First-principles data

GGA-PBEsol gives orthorhombic TiNb2Si6 (C222) a volume of 14.2 Å^3/atom.
MEAM (force field) predicts that C36 TiCo2 (+2% axial strain along [0001] at fixed cross-section) has an energy relative to the unstrained structure of 4.533 meV atom⁻¹ and a uniaxial stress (+ tensile, − compressive) of 5.873 GPa.
revTPSS predicts that Co2CuAl (P4/mmm) (remark: doubtful) has an average band velocity magnitude at EF of 2.108 10⁵ m/s.
r²SCAN+rVV10 gives trigonal TiSnS2Se2 (P3m1) a theoretical lowest direct band-gap energy E_dir of 0.442 eV.
GGA-PBE gives orthorhombic KTiOTe (Pmm2) (at the lattice parameters of KTiOSe) a net spin moment of 0.26 μB/atom.
GGA-PBEsol predicts that trigonal Y3Sc2AlN6 (P3m1) (ordered, space group P3m1, 29% unlike pairs) (remark: doubtful: the gap is so narrow that the bands may be crossed or inverted) has a theoretical band gap Eg of 0.12 eV.
PBE+D3(BJ) predicts that orthorhombic B2NP (Pmm2) has a theoretical band gap Eg of 0.50 eV.
MACE-MPA-0 (machine-learned potential) predicts that trigonal CuGaO2 (P3m1) has a G_Hill of 15.88 GPa, a Young's modulus (Voigt–Reuss–Hill average) of 41.98 GPa, a second-order elastic constant C11 of 100.8 GPa, a second-order elastic constant C12 of 56.00 GPa, a second-order elastic constant C13 of 15.16 GPa and a second-order elastic constant C33 of 39.26 GPa.
PET-OMAD-S (machine-learned potential) gives YNb3C3 (P-6m2) (remark: doubtful: it relaxed to a cell whose proportions differ from the given one's by over 8%) an E_form of 0.10 eV/atom.
GGA-PBE gives monoclinic GeSi2N4 (Pm) (-1.2% isotropic strain within the (100) plane) (remark: doubtful) an energy relative to the unstrained structure of 4.334 meV atom⁻¹.
GGA-PBE gives monoclinic Pb2Hg2SeTe3 (Cm) (under uniaxial strain of -1.2% in the [010] direction) an a-axis lattice constant of 16.13 Å, a cell length b of 4.530 Å, a c-axis length of 7.981 Å, a ρ_calc of 7.374 g/cc, a mean distance to the closest neighbouring atom of 2.845 Å and a shortest bond length from Hg to its first coordination sphere of 2.711 Å.
PBE+D3(BJ) gives cubic CuAl3 (Pm-3m) (remark: doubtful) an average band velocity magnitude at EF of 12.76 10⁵ m/s.
r²SCAN gives monoclinic K4AgAuBi2 (C2/m) ((100) biaxial strain, ε∥ = +1%, ε⊥ = 0) a mean distance to the closest neighbouring atom of 3.209 Å, a shortest bond length from Au to its first coordination sphere of 2.763 Å and a largest Au–ligand distance in the first coordination shell of 2.763 Å.
GGA-PBE predicts that Cu3Al3N2F6 (P-4m2) (at 8 GPa) has a relative volume change of -6.925 %.
r²SCAN predicts that tetragonal Ti2TaNbRu4 (P4/mmm) (under uniaxial strain of +1% in the [110] direction) has an average lateral strain of -0.358 %.
PBE+D3 gives InAlBi2 (R3m) a compression modulus of 39 GPa.
GGA-PBEsol gives orthorhombic CdHg2Se2Te (Imm2) (at the lattice parameters of CdPb2Se2Te) a mean distance to the closest neighbouring atom of 2.893 Å and an average Hg-site bond length (6 nearest neighbors) of 3.058 Å.
bond-order (force field) gives zincblende GaAs (F-43m) (-2% isotropic strain within the (001) plane) (remark: without LO-TO splitting) a maximum zone-center phonon frequency (no LO-TO splitting) of 314 cm-1. Experimentally, unstrained GaAs (F-43m) has a highest zone-centre phonon of 269.1 cm⁻¹ (polycrystal, 295 K, micro-Raman).
r²SCAN predicts that Ge3Si8C (Cm) has an electronic density of states near the Fermi level (within about 0.4 eV) of 0.053 states/eV per atom.
GGA-PBEsol gives tetragonal LaZn2InAs (P4/nmm) an E_form of -0.46 eV/atom.
GGA-PBE predicts that Al4PAs3 (Amm2) has a theoretical lowest direct band-gap energy E_dir of 1.451 eV.
revPBE gives hexagonal NbAl2 (P6/mmm) an electronic density of states near the Fermi level (within about 0.2 eV) of 0.614 states/eV per atom and an average band velocity magnitude at EF of 4.035 10⁵ m/s.
r²SCAN+rVV10 gives trigonal MgSn3Zn2O6 (P3m1) an E_form of -1.49 eV/atom.
CHGNet 0.3.0 (machine-learned potential) gives orthorhombic NbCd (Pmma) ((001) biaxial strain, ε∥ = +1%, ε⊥ = 0) an energy relative to the unstrained structure of 3.280 meV atom⁻¹ and a mean in-plane stress (negative in compression) of 2.658 GPa.
r²SCAN predicts that monoclinic Pt3Pd4NiSi8 (Pm) (+3% axial strain along [100] at fixed cross-section) has an electronic density of states near the Fermi level (within about 0.4 eV) of 0.244 states/eV per atom.
PBE0@PBE gives tetragonal LaAlO3 (I4/mcm) (+2% isotropic strain within the (001) plane) a theoretical band gap Eg of 6.15 eV. When unstrained LaAlO3 (R-3c) is measured, the band gap is 5.6 eV (single crystal, optical measurement).
r²SCAN+D3(BJ)-ATM gives Cu3Sn (P63/mmc) (+3% uniaxial strain along [1-100]) a volume of 14.0 Å^3/atom. In experiments on unstrained Cu3Sn (Cmcm), the volume is 14.29 Å³/atom (293 K, diffraction).
MACE-MPA-0 (machine-learned potential) predicts that cubic NiNaF3 (Pm-3m) (at the lattice parameters of NiHgF3) has a G_Hill of 31.54 GPa, a Young's modulus (Voigt–Reuss–Hill average) of 80.23 GPa, a second-order elastic constant C11 of 112.9 GPa, a second-order elastic constant C12 of 31.49 GPa, a second-order elastic constant C44 of 26.57 GPa and a Poisson's ratio (Voigt–Reuss–Hill average) of 0.272.
MACE-MPA-0 (machine-learned potential) gives anti-Ruddlesden-Popper Sr4Sb2O (I4/mmm) a G_Hill of 26.60 GPa, a Young's modulus (Voigt–Reuss–Hill average) of 65.65 GPa, a second-order elastic constant C11 of 81.10 GPa, a second-order elastic constant C12 of 19.91 GPa, a second-order elastic constant C13 of 22.48 GPa and a second-order elastic constant C33 of 78.50 GPa.
GGA-PBE gives delta-WN (-0.8% isotropic strain within the (0001) plane) a theoretical band gap Eg of 0.00 eV.
GGA-PBE predicts that rhombohedral GeSe (+2% isotropic strain within the (0001) plane) has a volume of 24.1 Å^3/atom. Experiment gives unstrained GeSe (Pnma) a volume of 22.91 Å³/atom (diffraction).
GGA-PBEsol gives orthorhombic Ti2TaHfSi4 (Pmmm) (+2% isotropic strain within the (001) plane) a volume of 15.5 Å^3/atom.